4H-tin disulfide (space group No. 186), (0001) plane strained biaxially by +2% by LDA -> volume 22 Å³ per atom
Ba<sub>2</sub>SrPbS<sub>4</sub> (space group No. 10) by PET-MAD-S 1.6 (machine-learned potential) -> shear modulus (Hill average) 29.71 GPa, Young's modulus (Hill average) 74.22 GPa, Poisson's ratio (Hill average) 0.249, longitudinal speed of sound in a polycrystal 4.292 km/s, transverse speed of sound in a polycrystal 2.481 km/s, elastic Debye temperature 263.9 K
KInTe2 (space group I-4m2) by r2SCAN -> volume 37 Å³ per atom [expt.: KInTe2 (I4/mcm): volume 33.78 Å³/atom (296 K, diffraction)]
NiPtAg<sub>2</sub>O<sub>4</sub> (space group No. 10), uniaxial [010] strain of +3% by PBEsol -> volume 13 Å³ per atom
ScYO<sub>4</sub> (space group No. 8) by vdW-DF-cx -> calculated band gap 3.5 eV
TiSi<sub>2</sub>O<sub>6</sub> (space group No. 162) by PBEsol -> formation energy -2.9 eV per atom
ThOHI (space group R-3m) by rVV10 -> hole mass (harmonic mean over directions) 1.136 m_e, shear modulus (Hill average) 27.24 GPa, Young's modulus (Hill average) 68.48 GPa, elastic constant C11 148.7 GPa, elastic constant C12 35.75 GPa
RbLi2Bi (space group Fm-3m) by PET-OMAD-S (machine-learned potential) -> formation energy -0.4 eV per atom
ordered In<sub>0.5</sub>GaAl<sub>0.5</sub>NP (space group No. 6) by HISS -> volume 16 Å³ per atom
Ca2SbI (space group R-3m) by HSE06 -> formation energy -1.4 eV per atom
wurtzite indium phosphide by Vashishta (force field) -> volume 26 Å³ per atom [expt.: InP (F-43m): volume 25.27 Å³/atom (diffraction)]
nitinol (TiNi) (space group No. 129) by r2SCAN (remark: without LO-TO splitting) -> highest zone-center phonon frequency 259 cm⁻¹
orthorhombic Cu2GeSe3 (space group Imm2), +1% biaxial strain in the (010) plane, other dimensions held by WC -> density of states within about 0.2 eV of the Fermi level 0.174 states/eV per atom
ordered Mg<sub>0.25</sub>Hg<sub>0.75</sub>S<sub>0.75</sub>Se<sub>0.25</sub> (space group No. 160) by GAM -> volume 28 Å³ per atom
ordered MgBr<sub>0.5</sub>I<sub>1.5</sub> (space group No. 6), +3% [010] uniaxial strain, lateral dimensions fixed by LDA -> energy relative to the unstrained cell 4.329 meV/atom, uniaxial stress, positive in tension 1.440 GPa
Ti<sub>3</sub>V<sub>3</sub>Al<sub>2</sub>C<sub>4</sub> (space group No. 164) by PBEsol -> formation energy -0.7 eV per atom